First-principles data

Crystal, Symmetry, Functional, Mean atomic volume [Å^3/atom], observed
monoclinic FePO4, -, r²SCAN+U, 14.0, "volume = 13.69 Å³/atom (295 K, diffraction)"
SrYSi4, I-4m2, DFT-r2SCAN, 21.0, -
NaB2F7, C2, DFT-PBE, 16.9, -
Lu2Zn17, R-3m, DFT-r2SCAN, 15.2, volume = 15.85 Å³/atom (diffraction)
Ca3Al, Fm-3m, DFT-PBE, 31.2, -
Ti3CoB2, Amm2, DFT-PBE, 11.5, -
Li2Sr2BeO4, P-1, DFT-r2SCAN, 11.5, -
double perovskite Ba2MgTeO6, -, r²SCANh, 13.4, -
NbMoF6, Fm-3m, r²SCAN+U, 17.6, -
BaCaCuMnO5, P4/nmm, DFT-r2SCAN, 12.3, -
Sr2SnCl6, Immm, r²SCAN+rVV10, 27.6, -
Na2CdGe2S6, Cc, r²SCANh, 24.3, "volume = 23.99 Å³/atom (296 K, diffraction)"
BaBeZnAs2, P4/nmm, DFT-r2SCAN, 21.4, -
NiTeO4, I41/a, DFT-r2SCAN, 11.0, -
Mn4PbBi3, P63/mmc, DFT-r2SCAN, 24.0, -
La2(CN2)3, C2/m, DFT-PBE, 20.0, -